Within MS1, C7H4BrNO in P21 is found to have a calculated electronic band gap of 2.95 eV.
Within DFT (PBEsol), PdPbI6 in R-3m is found to have a calculated electronic band gap of 0.00 eV.
Within WC, Ca5Au4Tl in P4/mmm is found to have a calculated electronic band gap of 0.00 eV.
Within PBE0-1/3, Ba2PbTe3 in P-3m1 is found to have a calculated electronic band gap of 3.32 eV.
ScTi4Mg5 in P4/mmm was studied in r2SCAN meta-GGA, where its calculated electronic band gap equals 0.00 eV.
Within r²SCANh, Ba2Bi2O5 in P21/c (at 4.5 GPa) is found to have a calculated electronic band gap of 2.72 eV.
Within DFT (PBEsol), NbGe7C8 in P3m1 is found to have a calculated electronic band gap of 0.00 eV.
ScVNO in P4/mmm was studied in TPSS, where its calculated electronic band gap equals 0.00 eV.
IrPTe in P21/c was studied in HSE06 hybrid DFT, where its calculated electronic band gap equals 1.32 eV.
CdZn5Se4Te2 in P31m was studied in PBEsol0, where its calculated electronic band gap equals 2.34 eV.
TiMo5Al2 in P-4m2 was studied in HSE06 hybrid DFT, where its calculated electronic band gap equals 0.00 eV.
C12H16CdN2O8 in C2/m was studied in r²SCAN+D3(BJ), where its calculated electronic band gap equals 3.69 eV.
Within r2SCAN meta-GGA, KIrSe2 in R-3m is found to have a calculated electronic band gap of 1.21 eV.
Tl3SeO4F in I4/mcm was studied in CAM-B3LYP, where its calculated electronic band gap equals 7.08 eV.
Within HSE06 hybrid DFT, ScSeS in P-1 is found to have a calculated electronic band gap of 2.00 eV.
Within B3PW91, Ba3As2P in P-62m is found to have a calculated electronic band gap of 1.44 eV.
Experiment gives AgInTe2 (I-42d) at ambient pressure a band gap of 1.0 eV (bulk). Within HSE06 hybrid DFT, silver indium telluride in I-42d (at 4 GPa) is found to have a calculated electronic band gap of 1.18 eV.
Within HSEsol, Cu5Au5Sn2 in P2 (at 2.5 GPa) is found to have a calculated electronic band gap of 0.00 eV.
Cs2NaMnH6 in P-3m1 (-1.5% biaxial strain in the (0001) plane) was studied in B1WC (remark: doubtful), where its calculated electronic band gap equals 2.34 eV.
Within HSE06 hybrid DFT, In2AlGaSe6 in P1 is found to have a calculated electronic band gap of 2.01 eV.
Within r²SCAN+D4, C8H12S4 in P-1 (at 3 GPa) is found to have a calculated electronic band gap of 1.56 eV.
Within r2SCAN meta-GGA, Ga6AlAs6Sb in R3m (-3% biaxial strain in the (11-20) plane) (remark: doubtful: the gap is so narrow that the bands may be crossed or inverted) is found to have a calculated electronic band gap of 0.13 eV.
C16H16N2S4 in P-1 (at 2 GPa) was studied in optB88-vdW, where its calculated electronic band gap equals 1.68 eV.
InScZnO4 in R3m (-2% biaxial strain in the (0001) plane) was studied in WC, where its calculated electronic band gap equals 1.88 eV.
molybdenum monoarsenide in P63/mmc was studied in DFT-LDA, where its calculated electronic band gap equals 0.00 eV.
Within r2SCAN meta-GGA, Pb4MgS2Se3 in R-3m is found to have a calculated electronic band gap of 0.67 eV.
Within WC, VPd3 in Fmmm (+2% biaxial strain in the (001) plane) is found to have a calculated electronic band gap of 0.00 eV.
In the lab, RbGeCl3 (P21/m) shows an optical gap of 3.9 eV (powder, UV-visible absorption edge). rubidium germanium chloride in Pmn21 was studied in M05, where its calculated electronic band gap equals 5.23 eV.
CoIr6Al in P4/mmm (on the lattice of CoCu6Al) was studied in DFT (PBEsol), where its calculated electronic band gap equals 0.00 eV.
As measured, GeBiSbTe4 (trigonal, R-3m) has a band gap of 0.2 eV. Within HSE06 hybrid DFT, GeBiSbTe4 in Cm is found to have a calculated electronic band gap of 0.54 eV.
TaPd7 in I4/mmm was studied in HSE06 hybrid DFT, where its calculated electronic band gap equals 0.00 eV.
Within HSE06 hybrid DFT, Sr3HfSnO7 in I4mm is found to have a calculated electronic band gap of 4.70 eV.